Computed values

| crystal | symmetry | case | lab value | functional | remark | volume [Å^3/atom] |
|---|---|---|---|---|---|---|
| rhombohedral RhAgSe2 | No. 166 | - | - | MACE-MPA-0 (machine-learned potential) | - | 20 |
| hexagonal HfMo4SiN2 | No. 187 | - | - | HSE12s | - | 13 |
| orthorhombic CoLaH5 | No. 71 | at p = 4 GPa | - | r2SCAN meta-GGA | - | 8 |
| orthorhombic ordered Cd0.5Mg0.5O | No. 36 | - | - | HSE06 hybrid DFT | - | 13 |
| orthorhombic Hg2CdMg2Te5 | No. 20 | - | - | HSE06 hybrid DFT | - | 35 |
| hexagonal ordered TiP0.5Sb0.5 | No. 194 | uniaxially strained by -1% along [11-20] | - | HSE12s | - | 17 |
| orthorhombic Zn6Au2CuTa3 | No. 65 | - | - | TM | doubtful: the cell isn't fully relaxed | 15 |
| YCoMn | Pmma | - | - | HSE06 hybrid DFT | - | 17 |
| rhombohedral graphite (carbon) | No. 166 | uniaxially strained by +0.75% along [11-20] | unstrained C (R-3m): volume = 8.74 Å³/atom (diffraction) | GFN1-xTB (tight binding) | - | 9 |
| cubic AlFe7 | No. 225 | - | - | r2SCAN meta-GGA | - | 12 |
| monoclinic PtSnSSe3 | No. 8 | - | - | rev-vdW-DF2 | - | 23 |
| tetragonal Be4CsAs3 | No. 123 | - | - | MACE-MPA-0 (machine-learned potential) | - | 19 |